| Formula | Symmetry | System | Method | Remark | Result | observed |
|---|---|---|---|---|---|---|
| SrZnO | Cmcm | - | r²SCAN | - | formation energy -1.7 eV/atom | - |
| Fe8Ti3O18 | C2/m | - | r2SCAN+U | - | spin-phonon frequency shift Δω at Γ 44 cm-1; wavenumber of the softest optical mode at Γ across the two spin configurations 41 cm-1 | - |
| ZrNO4 | P-1 | - | r2SCAN+rVV10 | - | formation energy -2.0 eV/atom | - |
| Li8Mn3Sn4O15 | C2/m | - | r2SCAN+U | - | largest atomic magnetic moment 4.23 μB; energy advantage of parallel spin alignment over the best alternative arrangement -63 meV per magnetic atom | - |
| LuVGe | I4/mmm | - | r²SCAN | - | ρ 8.58 g/cc; E_compound − E_competing phases 6 meV atom⁻¹; atomisation energy per atom 4.97 eV/atom; electronic density of states at the Fermi level N(EF) 0.38 per eV per atom | - |
| Mo2SiO7 | P2 | - | r2SCAN+rVV10 | - | ρ 4.44 g/cc; E_compound − E_competing phases 39 meV atom⁻¹; atomisation energy per atom 6.05 eV/atom; electronic density of states at the Fermi level N(EF) 0.23 per eV per atom | - |
| Cd4Ta2O9 | P-3c1 | - | HSE06 | - | computed VBM–CBM gap 3.9 eV | - |
| Ni2Pd11InTe4 | P4/mmm | - | PBEsol | - | bulk modulus B 120 GPa | - |
| YB3O6 (yttrium metaborate) | Ibam | - | r²SCAN | - | bulk modulus B 155 GPa | - |
| B20 nickel monosilicide(100) slab | - | nonmagnetic calculation | r²SCAN | - | work function 4.7 eV | NiSi (Pnma): work function = 4.82 eV |
| CuInO3 | Pnma | - | r2SCAN+U | - | cell volume per atom 10 Å³/atom | - |
| MnAlGe2 | Cmcm | - | r²SCAN | - | rigidity modulus 56 GPa; elastic modulus 135 GPa | - |
| Sc2O3 (scandium oxide) | R-3c | nonmagnetic calculation | r2SCAN+U | - | ρ 3.92 g/cc | Sc2O3 (cubic, Ia-3): density = 3860 kg/m³ |
| GaMo3N5 | P31m | - | r²SCAN | the magnetic order is undecided | net magnetic moment μ 0.0 μ_B/atom | - |
| Fe21Al8O40 | P1 | - | r2SCAN+U | - | largest atomic magnetic moment 3.94 μB; magnetization 0.64 T; energy advantage of parallel spin alignment over the best alternative arrangement -34 meV per magnetic atom | - |
| BaTi4Cu2 | P6_3/mmc | - | r²SCAN | - | largest atomic magnetic moment 0.96 μB; magnetization 0.00 T; magnitude of the spin polarization at the Fermi level 0.00 % | - |
| Cu2RuWO6 | P-1 | - | r²SCAN | - | ρ 7.76 g/cc; E_compound − E_competing phases 68 meV atom⁻¹; atomisation energy per atom 5.28 eV/atom; electronic density of states at the Fermi level N(EF) 0.10 per eV per atom | - |
| Mo3PN4 | Cm | - | r2SCAN+rVV10 | - | net magnetic moment μ 0.0 μ_B/atom | - |
| B5C38N5 | Cm | - | r²SCAN | - | net magnetic moment μ 0.0 μ_B/atom | - |
| K3Rh2 | P-1 | - | r²SCAN | - | formation energy 0.1 eV/atom | - |
| LaTaCuSi | Pmmm | - | r²SCAN | - | formation energy -0.5 eV/atom | - |
| As2Te3 | P31 | - | r2SCAN+rVV10 | - | bulk modulus B 20 GPa | As2Te3 (C2/m): bulk modulus = 24 GPa (powder, high-pressure X-ray diffraction) |
| famatinite Cu3SbS4 | - | - | HSE06 | - | computed minimum direct energy gap 0.43 eV | band gap = 0.74 eV (famatinite, 298 K) |
| CuCd2O3 | P2_1/c | - | r2SCAN+U | - | computed VBM–CBM gap 0.4 eV | - |
| Pt2NiIn | Cmcm | - | PBEsol+DMFT at 600 K with a fixed double counting | - | magnetic-ion contribution to the states at the poorer edge of the DMFT gap (0 if there is no gap or a wide band sets it) 0.00 % | - |
| Y2Cu5Bi | P4/mmm | - | r²SCAN | - | net magnetic moment μ 0.0 μ_B/atom | - |
| Sr2Al2HfO7 | P-42_1m | - | HSE06 | - | computed minimum direct energy gap 5.46 eV | - |
| RbSrBr3 | Pnma | - | r²SCAN | - | net magnetic moment μ 0.0 μ_B/atom | - |
| Ba2SnMo2N4 | P4/mnc | - | r²SCAN | - | ρ 6.37 g/cc; E_compound − E_competing phases 30 meV atom⁻¹; atomisation energy per atom 4.99 eV/atom; electronic density of states at the Fermi level N(EF) 0.28 per eV per atom | - |
| Ti2TaVN6 | P-4m2 | - | r²SCAN | - | largest atomic magnetic moment 1.43 μB; energy advantage of parallel spin alignment over the best alternative arrangement -105 meV per magnetic atom | - |
| BaGa2GeSe6 (BGGSe) | P3_2 | nonmagnetic calculation | r²SCAN | - | ρ 5.00 g/cc; atomisation energy per atom 3.66 eV/atom | BaGa2GeSe6 (trigonal, R3): density = 5.201 g/cm³ (X-ray density) |
| V9Si8O23F4 | P-1 | - | r2SCAN+rVV10 | - | cell volume per atom 12 Å³/atom | - |